When Cs2Sc2NpS6 (C2/m) is calculated with r²SCAN+rVV10, the maximum spin moment within an atomic sphere is 2.92 μ_B.
When ScMnY<sub>2</sub>S<sub>6</sub> (P2<sub>1</sub>/c) is calculated with r2SCAN, the maximum spin moment within an atomic sphere is 3.64 μ_B and the altermagnetic stabilisation energy, min E<sub>other</sub> − min E<sub>AM</sub> is -6.4 meV per magnetic atom.
We ran r2SCAN on MnRhIr2 (P4/mmm) and found that its maximum spin moment within an atomic sphere is 3.51 μ_B.
We ran r²SCAN+U+rVV10 on Tl2VBr4F2 (I4/mmm) and found that its maximum spin moment within an atomic sphere is 0.74 μ_B.
When Mn<sub>4</sub>ScSi<sub>2</sub> (P4<sub>2</sub>/mnm) is calculated with r2SCAN, the maximum spin moment within an atomic sphere is 3.02 μ_B, the average spin splitting in the highest 1 eV of occupied states is 0.056 eV, the splitting between spin-up and spin-down bands averaged over the bottom 1 eV of empty states is 0.077 eV, the maximum current spin polarization is 38 % and the altermagnetic stabilisation energy, min E<sub>other</sub> − min E<sub>AM</sub> is 6.7 meV per magnetic atom.
When IrPdO<sub>4</sub> (I4<sub>1</sub>md) is calculated with r2SCAN, the maximum spin moment within an atomic sphere is 0.28 μ_B, the average spin splitting in the highest 1 eV of occupied states is 0.070 eV, the splitting between spin-up and spin-down bands averaged over the bottom 1 eV of empty states is 0.047 eV and the altermagnetic stabilisation energy, min E<sub>other</sub> − min E<sub>AM</sub> is 4.5 meV per magnetic atom.
We ran r2SCAN on Ir<sub>2</sub>RuFe (P4/mmm) and found that its maximum spin moment within an atomic sphere is 3.07 μ_B.
We ran r²SCAN+U on thallium copper carbonate (P2<sub>1</sub>/c) and found that its maximum spin moment within an atomic sphere is 0.69 μ_B and its altermagnetic stabilisation energy, min E<sub>other</sub> − min E<sub>AM</sub> is -4.4 meV per magnetic atom.
We ran r2SCAN on PdZnCs<sub>2</sub>F<sub>6</sub> (Fm-3m) and found that its maximum spin moment within an atomic sphere is 1.42 μ_B.
When MoLi<sub>4</sub>Br<sub>6</sub>F (F-43m) is calculated with r²SCAN+U+rVV10, the maximum spin moment within an atomic sphere is 2.31 μ_B.
When NiCeGe (P6<sub>3</sub>/mmc) is calculated with r2SCAN, the maximum spin moment within an atomic sphere is 0.41 μ_B and the altermagnetic stabilisation energy, min E<sub>other</sub> − min E<sub>AM</sub> is -0.3 meV per magnetic atom.
We ran r2SCAN on PdCoSc<sub>2</sub> (P4/mmm) and found that its maximum spin moment within an atomic sphere is 1.50 μ_B.
We ran r2SCAN on VAlGd<sub>3</sub>S<sub>7</sub> (P6<sub>3</sub>) and found that its maximum spin moment within an atomic sphere is 6.98 μ_B, its average spin splitting in the highest 1 eV of occupied states is 0.005 eV, its splitting between spin-up and spin-down bands averaged over the bottom 1 eV of empty states is 0.006 eV and its altermagnetic stabilisation energy, min E<sub>other</sub> − min E<sub>AM</sub> is 0.0 meV per magnetic atom.
When WGd<sub>3</sub>B<sub>7</sub> (Cmcm) is calculated with r2SCAN, the maximum spin moment within an atomic sphere is 7.05 μ_B and the altermagnetic stabilisation energy, min E<sub>other</sub> − min E<sub>AM</sub> is -26 meV per magnetic atom.
When Pd<sub>4</sub>Ru (I4/m) is calculated with r2SCAN, the maximum spin moment within an atomic sphere is 2.05 μ_B.
When ludlamite Fe<sub>3</sub>(PO<sub>4</sub>)<sub>2</sub>·4H<sub>2</sub>O is calculated with r²SCAN+U, the maximum spin moment within an atomic sphere is 3.47 μ_B, the average spin splitting in the highest 1 eV of occupied states is 0.002 eV, the splitting between spin-up and spin-down bands averaged over the bottom 1 eV of empty states is 0.008 eV and the altermagnetic stabilisation energy, min E<sub>other</sub> − min E<sub>AM</sub> is 0.9 meV per magnetic atom. When it is measured, the ordered moment is 4.6 μB (for Fe, neutron diffraction).
We ran r²SCAN+U on CaWP<sub>2</sub>O<sub>8</sub> (C2/m) and found that its maximum spin moment within an atomic sphere is 0.92 μ_B.
We ran r2SCAN on CuSO4 (Pnma) and found that its maximum spin moment within an atomic sphere is 0.71 μ_B, its average spin splitting in the highest 1 eV of occupied states is 0.019 eV, its splitting between spin-up and spin-down bands averaged over the bottom 1 eV of empty states is 0.009 eV and its altermagnetic stabilisation energy, min E<sub>other</sub> − min E<sub>AM</sub> is 1.5 meV per magnetic atom. Measurements on it find an ordered moment of 0.83 μB (for Cu, 4.2 K).
When Cu<sub>5</sub>SbCl<sub>12</sub> (C2/m) is calculated with r²SCAN+rVV10, the maximum spin moment within an atomic sphere is 0.56 μ_B.
We ran r²SCAN+U on Ba<sub>4</sub>Mn<sub>3</sub>O<sub>10</sub>B (Amm2) and found that its maximum spin moment within an atomic sphere is 3.35 μ_B.
We ran r2SCAN on AgGdSrS<sub>3</sub> (C2/m) and found that its maximum spin moment within an atomic sphere is 6.96 μ_B.
We ran r²SCAN+U on BaCo2(AsO4)2 (P-1) and found that its maximum spin moment within an atomic sphere is 2.57 μ_B. As measured, BaCo2(AsO4)2 (R-3) has an ordered moment of 2.5 μB (single crystal, for Co, 1.8 K, VSM).
When FeMnTa<sub>6</sub> (I4/mmm) is calculated with r2SCAN, the maximum spin moment within an atomic sphere is 1.67 μ_B.
We ran r²SCAN+U on chromium antimonate (I-4m2) and found that its maximum spin moment within an atomic sphere is 2.45 μ_B.
When MnScWO6 (P42nm) is calculated with r²SCAN+U, the maximum spin moment within an atomic sphere is 3.37 μ_B and the altermagnetic stabilisation energy, min E<sub>other</sub> − min E<sub>AM</sub> is -11 meV per magnetic atom.
We ran r²SCAN+U on V<sub>3</sub>Ca<sub>2</sub>O<sub>8</sub> (P6<sub>3</sub>) and found that its maximum spin moment within an atomic sphere is 0.76 μ_B and its altermagnetic stabilisation energy, min E<sub>other</sub> − min E<sub>AM</sub> is -2.1 meV per magnetic atom.
When Gd3InS6 (Pnnm) is calculated with r2SCAN, the maximum spin moment within an atomic sphere is 6.99 μ_B and the altermagnetic stabilisation energy, min E<sub>other</sub> − min E<sub>AM</sub> is -0.5 meV per magnetic atom.
When HfPu<sub>3</sub>Rb<sub>4</sub>Te<sub>8</sub> (R-3m) is calculated with r²SCAN+rVV10, the maximum spin moment within an atomic sphere is 5.16 μ_B.
When IrNa<sub>4</sub>O<sub>5</sub> (P-1) is calculated with r2SCAN, the maximum spin moment within an atomic sphere is 1.08 μ_B.
When AlFeSi (I4mm) is calculated with r2SCAN, the maximum spin moment within an atomic sphere is 1.31 μ_B.
We ran r²SCAN+rVV10 on USr<sub>2</sub>Na<sub>3</sub>Te<sub>6</sub> (C2/m) and found that its maximum spin moment within an atomic sphere is 1.71 μ_B.
When NpGa4 (Imma) is calculated with r2SCAN, the maximum spin moment within an atomic sphere is 3.65 μ_B.